{"compound": "Te2P2O9", "space_group": "Cc", "system": "+1% [100] uniaxial strain", "method": "DFT-PBEsol", "a-axis length [angstrom]": 5.432, "lattice constant b [angstrom]": 13.60, "unit-cell parameter c [angstrom]": 9.609, "D_calc [g cm⁻³]": 4.434, "⟨dNN⟩ [angstrom]": 1.640, "smallest first-neighbour distance of oxygen [angstrom]": 1.552, "expt.": "Te2P2O9 (Cc): a = 5.382, b = 13.699, c = 9.587 Å (single crystal, 298 K, single-crystal X-ray diffraction, on the paper's own axes)"}
{"compound": "rutile hafnium(IV) oxide", "method": "GW (G0W0@PBE)", "theoretical minimum direct band gap [eV]": 5.656, "expt.": "HfO2 (monoclinic, P21/c): smallest direct gap 5.61 eV (powder, 300 K, diffuse reflectance)"}
{"compound": "Li4SrN2", "space_group": "I41/amd", "method": "DFT-PBEsol", "a-axis length [angstrom]": 3.787, "unit-cell parameter c [angstrom]": 26.70, "D_calc [g cm⁻³]": 2.487, "⟨dNN⟩ [angstrom]": 2.056, "smallest first-neighbour distance of lithium [angstrom]": 1.896, "maximum first-shell bond length around lithium [angstrom]": 2.209, "expt.": "a = 3.822, c = 27.042 Å"}
{"compound": "Mg2PdAl", "space_group": "F-43m", "system": "on the lattice of Li2PdAl", "method": "vdW-DF", "density of states N(E) averaged over approximately EF ± 0.2 eV [states/eV per atom]": 0.233, "average vF [10⁵ m/s]": 10.68}
{"compound": "4H-carborundum", "system": "+4.5% biaxial strain parallel to (0001)", "method": "AM05", "volume per atom [Å³ per atom]": 11.1, "expt.": "unstrained SiC (R3m): volume 10.36 Å³/atom (diffraction)"}
{"compound": "HfSeTe", "space_group": "Cm", "system": "Cm order with 54% unlike pairs", "method": "PET-MAD-S 1.6 (machine-learned potential)", "remark": "doubtful: it includes the strain energy of another functional's geometry", "energy relative to the P3m1 ordering [meV per atom]": 3.602}
{"compound": "trilithium hexahydroaluminate", "space_group": "R-3", "system": "+1% [0001] uniaxial strain", "method": "DFT-PBEsol", "hole effective mass (harmonic mean over directions) [m0]": 0.963, "strain energy [meV per atom]": 0.085, "uniaxial stress (tension positive) [GPa]": 0.525}
{"compound": "Nb2Pt2S4Te3Se", "system": "isolated sheet", "method": "DFT-PBE", "density of states N(E) averaged over approximately EF ± 0.2 eV [states/eV per atom]": 0.571}
{"compound": "Ag2HgGe", "space_group": "F-43m", "system": "on the lattice of Ag2HgSn", "method": "PBE+D3(BJ)", "density of states N(E) averaged over approximately EF ± 0.2 eV [states/eV per atom]": 0.437, "average vF [10⁵ m/s]": 8.700}
{"compound": "Hf2ZrTiN4", "space_group": "Cm", "method": "PET-MAD-S 1.6 (machine-learned potential)", "lowest zone-center optical phonon frequency (negative if imaginary) [cm^-1]": 115.5}
{"compound": "TiSi2O6", "space_group": "C222", "method": "DFT (LDA)", "maximum first-shell bond length around oxygen [angstrom]": 1.790}
{"compound": "In3Al3PAs5", "space_group": "Cm", "system": "-4.5% strain along the [001] axis, no transverse cell relaxation", "method": "DFT-PBEsol", "electron effective mass m* [m0]": 0.08}
{"compound": "SnSi7", "space_group": "P-43m", "system": "-1% biaxial strain in the (001) plane", "method": "GFN1-xTB (tight binding)", "strain energy [meV per atom]": 1.748, "⟨σ∥⟩ (tension positive) [GPa]": -1.237}
{"compound": "GeSi2N4", "space_group": "Pm", "method": "PET-OMat-S (machine-learned potential)", "volume per atom [Å³ per atom]": 11.3}
{"compound": "Si8GeCSn6", "space_group": "Cm", "system": "+2.4% [001] uniaxial strain", "method": "DFT-PBE", "density of states N(E) averaged over approximately EF ± 0.4 eV [states/eV per atom]": 0.210, "strain energy [meV per atom]": 2.253, "uniaxial stress (tension positive) [GPa]": 1.424}
{"compound": "trigonal dilithium hexafluorozirconate", "method": "DFT-PBE", "theoretical energy band gap [eV]": 6.87}
{"compound": "NaAuBr2", "space_group": "R-3m", "system": "1 GPa", "method": "DFT-PBEsol", "electron effective mass m* [m0]": 0.23}
{"compound": "In2Ga2P3As", "space_group": "Pm", "method": "HSE06@PBE", "theoretical minimum direct band gap [eV]": 0.956}
{"compound": "Hf4ZrCN4", "space_group": "R3m", "method": "PET-MAD-S 1.6 (machine-learned potential)", "GH [GPa]": 142.1, "E_Hill [GPa]": 350.8, "stiffness matrix element C11 [GPa]": 401.1, "stiffness matrix element C12 [GPa]": 113.8, "stiffness matrix element C13 [GPa]": 148.0, "stiffness matrix element C33 [GPa]": 360.9}
{"compound": "beta-indium(II) selenide", "method": "DFT (LDA)", "remark": "doubtful: it includes the strain energy of another functional's geometry", "energy relative to the R3m phase [meV per atom]": 2.04}
{"compound": "HfZrS3Se", "space_group": "P3m1", "method": "HSE06@PBE", "theoretical energy band gap [eV]": 1.24}
{"compound": "CrRh3", "space_group": "Pm-3m", "method": "DFT-PBE", "lowest zone-center optical phonon frequency (negative if imaginary) [cm^-1]": 159.1}
{"compound": "alpha-cristobalite-like carbon dioxide", "method": "DFT-PBE", "stiffness matrix element C44 [GPa]": 187.8, "Poisson's ratio (Voigt–Reuss–Hill average)": 0.108, "polycrystalline longitudinal elastic wave velocity vl [km s⁻¹]": 9.900, "polycrystalline transverse sound velocity [km s⁻¹]": 6.562, "Debye temperature derived from elastic moduli [K]": 1078, "expt.": "CO2 (Pa-3): Poisson's ratio 0.26 (80 K), longitudinal speed of sound 2.9 km/s (80 K, sound velocity measurement by Yamashita and Kato), transverse speed of sound 1.65 km/s (80 K, sound velocity measurement by Yamashita and Kato), Debye temperature 151.8 K (calorimetric, low-temperature limit)"}
{"compound": "CaTi3O6", "space_group": "P4/mmm", "system": "at the lattice parameters of BaTi3O6", "method": "vdW-DF-cx", "net magnetization [μ_B/atom]": 0.19}